Calculated properties

1. BiSAt (P21/m): rVV10 volume per atom 36.6 A^3/atom
2. GaAlN2 (R3m), at 2 GPa: DFT-PBEsol volume per atom 10.8 A^3/atom
3. KRb3SeSO6 (P3m1): r2SCAN+D3(BJ) volume per atom 19.6 A^3/atom
4. sodium barium lanthanum bromide NaBaLaBr6 (P3): DFT-PBEsol volume per atom 29.5 A^3/atom
5. Nb2PdPt5 intermetallic (C222): DFT-r2SCAN volume per atom 15.6 A^3/atom
6. In2GaAlP4 (Amm2): DFT (LDA) volume per atom 22.2 A^3/atom
7. BaRh2Zn intermetallic (C2/m): DFT-PBEsol (remark: doubtful: it relaxed to a cell whose proportions differ from the given one's by over 8%) volume per atom 22.9 A^3/atom
8. magnesium tin telluride MgSnTe2 (R-3m), at 2 GPa: DFT-PBEsol volume per atom 27.5 A^3/atom
9. RuCd2 intermetallic (P4/mmm): rSCAN volume per atom 21.3 A^3/atom
10. BaPb3SbSe2Br (Immm): DFT-PBEsol volume per atom 32.5 A^3/atom
11. thortveitite-type In2Si2O7, -2% uniaxial strain along [001]: PET-MAD-S 1.6 (machine-learned potential) volume per atom 11.9 A^3/atom [observed: unstrained In2Si2O7 (C2/m): volume = 11.89 Å³/atom (300 K, diffraction)]
12. niobium nickel germanide NbNiGe (P4/nmm): OFR2 volume per atom 14.1 A^3/atom